Simulation summary

r2SCAN predicts that alpha-Ga has a volume per atom of 19 Å^3/atom. In experiments on it, the volume is 19.47 Å³/atom (diffraction).
PBE predicts that tetragonal Ca7Fe4Ge13 [P4/m] has a volume per atom of 20 Å^3/atom.
PBE gives CsRbI8 [Pc] (-2% biaxial strain in the (001) plane) a strain energy of 1.159 meV/atom and an average of the two in-plane principal stresses (tension taken as positive) of -0.176 GPa.
MACE-MPA-0 (machine-learned potential) gives monoclinic GeSn2N4 [P21/m] a lowest optical-branch frequency at the BZ center (negative for an imaginary mode) of 59.67 cm⁻¹.
RPBE gives Ta3VN4O4 [Cm] a volume per atom of 13 Å^3/atom.
PBEsol gives orthorhombic Hg2TeS [Ima2] a volume per atom of 25 Å^3/atom.
PBE gives monoclinic HfV2O6 [C2] a volume per atom of 21 Å^3/atom.
r2SCAN predicts that orthorhombic CoB [Pnma] (remark: doubtful) has a near-Fermi-level density of states (DOS, window half-width ≈ 0.2 eV) of 0.195 states/eV per atom.
rigid-ion Morse (force field) gives orthorhombic Ba2ZrTiO6 [Pmm2] (biaxially strained by -1.5% in the (001) plane) (remark: doubtful) a volume per atom of 14 Å^3/atom.
PET-MAD-S 1.6 (machine-learned potential) predicts that orthorhombic Al3AsSb2 [Imm2] has a volume per atom of 27 Å^3/atom.
PBEsol+SOC predicts that orthorhombic Ta2W [Fmmm] has a near-Fermi-level density of states (DOS, window half-width ≈ 0.2 eV) of 0.928 states/eV per atom and a mean carrier speed at the Fermi energy of 5.490 10⁵ m/s.
WC predicts that monoclinic WNbMo2 [P2/m] has a near-Fermi-level density of states (DOS, window half-width ≈ 0.2 eV) of 0.460 states/eV per atom and a mean carrier speed at the Fermi energy of 7.542 10⁵ m/s.
r2SCAN predicts that hexagonal BeLa2Sb2S [P-6m2] has a directional harmonic mean hole mass ⟨1/m_h*⟩⁻¹ of 0.526 m_e.
LDA gives orthorhombic AgSb2Au [Cmmm] (at 1.5 gigapascals) a unit-cell parameter a of 3.061 angstrom, a unit-cell parameter b of 5.591 angstrom, a lattice constant c of 9.890 angstrom, a mass per unit volume of 10.76 g/cc, an avg. NN distance r_NN of 2.901 angstrom and a minimum distance from Sb to its nearest neighbors of 2.894 angstrom.
PET-MAD-S 1.6 (machine-learned potential) gives hexagonal Sn3Sb4 [P63/m] an elastic tensor component C44 of 6.95 GPa.
HSE06@PBE gives beta-Ga2Se3 [Cc] (-1.5% biaxial strain in the (100) plane, other dimensions held) a calculated band-gap energy of 1.8 eV. In experiments on unstrained Ga2Se3 (β, Cc), the band gap is 2.04 eV (77 K, indirect, electroabsorption).